Within PBEsol, hexagonal-diamond Ge (space group P6$_{3}$/mmc, No. 194) is found to have a unit-cell edge length a of 3.997 angstrom, a c-axis length of 6.589 angstrom, a ρ of 5.292 g/cm³, a ⟨d$_{NN}$⟩ of 2.452 angstrom, a shortest bond length from Ge to its first coordination sphere of 2.452 angstrom and a longest Ge bond length in the first coordination shell of 2.466 angstrom. When Ge (P63/mmc) is measured, a = 3.986, c = 6.577 Å (nanostructure, synchrotron X-ray diffraction). When Ge (diamond, Fd-3m) is measured, the density is 5.3 g/cm³ (300 K).
Within LDA, lucabindiite (KAs$_{4}$O$_{6}$Cl) is found to have a hole effective mass (harmonic mean over directions) of 1.276 m0.
α-Ti (space group P6$_{3}$/mmc, No. 194) was studied in PBEsol, where its mean density of states in a window of roughly ±0.2 eV centred on E$_{F}$ equals 1.054 states/eV per atom, its Voigt–Reuss–Hill shear modulus equals 44.98 GPa, its Hill-averaged Young's modulus equals 119.8 GPa, its C$_{11}$ equals 179.9 GPa, its C$_{12}$ equals 92.36 GPa and its C$_{13}$ equals 82.79 GPa. Measurements on it find a shear modulus of 43.8 GPa (293 K, isotropic aggregate), a Young's modulus of 107 GPa (>99% pure), a C11 of 160 GPa (α (hcp), single crystal, 298 K), a C12 of 92 GPa (hcp) and a C13 of 69 GPa (α, hexagonal close-packed, single crystal, 298 K, adiabatic).
MgCN$_{2}$ (space group R$\bar{3}$m, No. 166) was studied in PBE, where its theoretical smallest direct gap equals 4.640 eV.
rutile SnO$_{2}$ (space group P4$_{2}$/mnm, No. 136) (under an applied pressure of 6 GPa) was studied in PBEsol, where its bulk modulus equals 221 GPa. In experiments on SnO2 (cassiterite (rutile structure), P42/mnm) at ambient pressure, the bulk modulus is 212.3 GPa (298 K, adiabatic).
Within LDA, β-SiC (-2% uniaxial deformation along [110]) is found to have an atomic volume of 9.9 Å³/atom. In experiments on unstrained SiC (F-43m), the volume is 10.35 Å³/atom (diffraction).
Within PBEsol, B2 CoAl (space group Pm-3m) (remark: without LO-TO splitting) is found to have a highest Γ-point phonon frequency of 341 1/cm.
rock salt BaTe (space group Fm$\bar{3}$m, No. 225) was studied in PBEsol on HSE06 bands with spin–orbit coupling, where its μ$_{n}$ (directional avg., T = 300 K) equals 56.26 cm²/(V s), its mean mobility of electrons parallel to the strained plane at room temperature equals 56.26 cm²/(V s), its mobility of electrons along the normal to the strained plane at room temperature equals 56.26 cm²/(V s), its μ$_{p}$ at room temperature (isotropic average) equals 39.34 cm²/(V s), its average μ$_{h}$ in the strain plane at room temperature equals 39.34 cm²/(V s) and its hole mobility μ$_{⊥}$ at room temperature (perpendicular to the strain plane) equals 39.34 cm²/(V s).
Within PBE, InB$_{2}$N$_{2}$P (space group P3m1, No. 156) is found to have a hole effective mass (harmonic mean over directions) of 0.293 m0.
InAlPAs (space group P3m1, No. 156) ((0001) biaxial strain, ε = +1.5%) was studied in PBE+D3(BJ), where its atomic volume equals 24.8 Å³/atom.
GaAlSb2 (space group P-4m2) (+2.4% biaxial strain in the (001) plane) was studied in r²SCAN (remark: doubtful), where its average electron effective mass equals 0.12 m0.
In (space group I4/mmm, No. 139) ((001) in-plane biaxial strain of +1.5%, no out-of-plane cell relaxation) was studied in PBEsol, where its ρ$_{0λ}$ within the basal plane equals 6.992 10⁻¹⁶ Ω m², its c-axis resistivity–mean free path product equals 7.621 10⁻¹⁶ Ω m², its strain energy equals 3.059 meV/atom and its mean in-plane stress (negative in compression) equals 1.315 GPa.
Within MACE-MPA-0 (machine-learned potential), IrRhCu$_{6}$ intermetallic (space group P$\bar{6}$m2, No. 187) is found to have a Voigt–Reuss–Hill shear modulus of 48.82 GPa, a Hill-averaged Young's modulus of 132.8 GPa, a C$_{11}$ of 228.2 GPa, a C$_{12}$ of 145.7 GPa, a C$_{13}$ of 98.52 GPa and a C$_{33}$ of 274.8 GPa.
ordered In$_{0.5}$Ga$_{0.5}$N (space group R$\bar{3}$m, No. 166) (+3% uniaxial deformation along [0001]) was studied in PBEsol, where its mean strain normal to the load axis equals -0.555 %.
Li$_{8}$S$_{3}$O (space group Pm$\bar{3}$m, No. 221) was studied in PBEsol (remark: doubtful: the cell and its end members may not have kept one structure), where its Li$_{2}$O–Li$_{2}$S mixing energy (Fm$\bar{3}$m endmembers as reference) equals 78.80 meV/atom.
TiCuAl (space group I4mm) was studied in PBEsol, where its mean ρ$_{0}$ × λ over crystal directions equals 12.46 10⁻¹⁶ Ω m², its ρ$_{0λ}$ within the basal plane equals 13.42 10⁻¹⁶ Ω m², its c-axis resistivity–mean free path product equals 10.89 10⁻¹⁶ Ω m², its Poisson's ratio ν$_{H}$ in the Hill approximation equals 0.281, its polycrystalline longitudinal sound velocity equals 6.423 km s⁻¹ and its shear sound speed (polycrystalline) equals 3.542 km s⁻¹.
NaCl-type BaS was studied in PBEsol, where its E$_{form}$ equals -2.13 eV/atom. Measurements on it find a formation enthalpy of -460 kJ/mol (298 K).
Within r2SCAN+rVV10, the nickel indium nitride Ni$_{3}$InN (space group Pm$\bar{3}$m, No. 221) is found to have a mean density of states in a window of roughly ±0.2 eV centred on E$_{F}$ of 0.314 states/eV per atom, an unscreened plasma energy averaged over polarisation directions of 3.063 eV and a mean ρ$_{0}$ × λ over crystal directions of 20.51 10⁻¹⁶ Ω m².
YPtSb (space group F-43m) (at 1 GPa) was studied in PBEsol, where its theoretical smallest direct gap equals 0.427 eV. Experimentally, YPtSb (F-43m) at ambient pressure has a band gap of 0.16 eV (high-temperature resistivity).
Within LDA (VWN), the strontium gold antimonide SrAuSb (space group P6$_{3}$/mmc, No. 194) is found to have a theoretical bandgap energy of 0.00 eV.
Within PBEsol, ordered Zr$_{0.5}$Ti$_{0.5}$C (space group P4/mmm, No. 123) is found to have a bulk modulus of 243 GPa.
beta-Li$_{3}$N (+3% uniaxial deformation along [1$\bar{1}$00]) was studied in PBE+D4, where its strain energy equals 2.012 meV/atom and its σ (uniaxial, tension positive) equals 2.348 GPa.
zircon-type ZrSiO$_{4}$ was studied in PBE (remark: doubtful), where its average electron effective mass equals 2.83 m0.
hexagonal diamond Si (space group P63/mmc) (+0.5% uniaxial strain along [11-20]) was studied in r²SCAN, where its mean strain normal to the load axis equals -0.089 %.